First-principles data

HSE06 gives KO3Ti (No. 12) a calculated lowest direct band-gap energy E_dir of 3.555 eV. r²SCAN+rVV10 predicts that Mn3Te4Zn (No. 160) (remark: not the ground state) has a maximum site-projected spin moment of 4.472 μ_B. MACE-MPA-0+D3(BJ) (machine-learned potential) gives CdMgO5Zn3 (No. 160) an incompressibility of 121 GPa. PBEsol gives YPdRhGe2 (I-4m2) a min. optical phonon freq. at Γ (imag. as negative) of 116.7 cm-1, an e-ph resistivity at 300 K (I ∥ ab) of 60.36 μΩ cm, a phonon-induced electrical resistivity in the c direction at 300 K of 24.26 μΩ cm, an electron-phonon coupling strength λ of 0.485 and an electron mean free path (EMFP) at 300 K of 5.607 nm. r2SCAN gives AuCs3K2Sb2 (No. 166) a unit-cell edge length a of 6.250 Å, a c of 29.35 Å, a density of 4.603 g/cm³, an average nearest-neighbor distance of 3.319 Å, a shortest K–X distance (X in the first shell) of 3.620 Å and a distance from potassium to the furthest atom in its first coordination sphere of 3.872 Å. PET-OMAD-S (machine-learned potential) predicts that BaLaSi2 (No. 63) has a formation energy from the elements of -0.63 eV/atom. HISS predicts that BaGe3SnSr3 (No. 25) has a calculated band gap of 0.00 eV. r²SCAN-L predicts that Cs4F5Tl (No. 79) has a calculated band gap of 4.87 eV. PBEsol gives Cu3Si2 (R-3m) an incompressibility of 145 GPa. DD-RSH-CAM predicts that Al4CO4 (No. 36) (uniaxially strained by -2% along [010]) has a calculated lowest direct band-gap energy E_dir of 6.790 eV. PBEsol gives Y2Ag2ZnHgGa4 (C222) a formation energy from the elements of -0.44 eV/atom. PBEsol gives Ag2KO4Rb (No. 38) (at p = 7.5 GPa) (remark: doubtful) a mean clamped-ion dielectric constant of 4.963 and a long-wavelength refractive index n∞ averaged over polarisation directions of 2.228. WC gives CuTi3 (No. 223) (fixed Ti3Pd cell) (remark: doubtful: the average over energy may be far from the value at the Fermi level itself, and can even change the other way) an electronic density of states near the Fermi level (within about 0.2 eV) of 1.302 states/eV per atom. PBEsol predicts that In2NiPd (No. 123) has an incompressibility of 139 GPa. LDA predicts that As3Ga3InP (No. 25) has a calculated band gap of 0.19 eV. HSE06 gives ordered AlAs0.25Sb0.75 (No. 25) a calculated lowest direct band-gap energy E_dir of 1.487 eV. HSE06 predicts that Pt2PdSi (Fmmm) (on the lattice of Pt2PdAl) has a calculated band gap of 0.00 eV. r2SCAN gives PbZnSSe (P63mc) a density of 5.635 g/cm³, an average nearest-neighbor distance of 2.511 Å, a unit-cell edge length a of 4.054 Å, a c of 15.89 Å and a mean distance between the lead site and the 4 closest atoms of 2.897 Å. rev-vdW-DF2 predicts that NiAs-type TiAs (P63/mmc) has a volume per atom of 17.8 Å³/atom. PBEsol gives O9PbSi4 (No. 5) a volume per atom of 11.1 Å³/atom. Tersoff (force field) gives 15R-CSi (No. 160) ((11-20) biaxial strain, ε = -0.8%) an E(ε) − E(0) of 2.365 meV atom⁻¹ and an avg. in-plane stress (+ = tension) of -4.764 GPa. PBEsol+U predicts that AgInO4Zn2 (No. 121) (uniaxially strained by -3% along [110]) has a volume per atom of 12.8 Å³/atom. HSE12s predicts that Si2V3W (No. 42) (fixed Ta3WSi2 cell) has a calculated band gap of 0.00 eV. PBEsol predicts that ordered In0.4Al0.6Sb (No. 44) has a volume per atom of 31.2 Å³/atom. HSE06 gives ScIrGa2 (Cmcm) (+3% uniaxial strain along [010]) a calculated band gap of 0.00 eV. HSE06 predicts that AgRuVZn (No. 216) has a net magnetic moment μ of 0.49 μB/atom. PBE0 predicts that half-Heusler CoSbTi ((001) biaxial strain, ε = +1.6%) has a calculated lowest direct band-gap energy E_dir of 3.175 eV. r²SCAN+D3(BJ)-ATM gives ordered Ga0.25Al0.75N (No. 31) a formation energy from the elements of -1.42 eV/atom. r2SCAN gives Ga2PtRhTi2 (No. 187) a calculated band gap of 0.00 eV. PBEsol predicts that Zr2PdAs3 (P-4m2) (remark: without LO-TO splitting) has a highest phonon wavenumber at q = 0 (without LO–TO splitting) of 237 cm-1. LDA predicts that cubic antiperovskite Ba3OSn has a volume per atom of 30.2 Å³/atom. In experiments on Ba3OSn (Pm-3m), the volume is 32.34 Å³/atom (diffraction). rVV10 gives ordered Sn0.5Ge0.5O (No. 129) (uniaxially strained by -1% along [100]) a min. optical phonon freq. at Γ (imag. as negative) of -76.00 cm-1.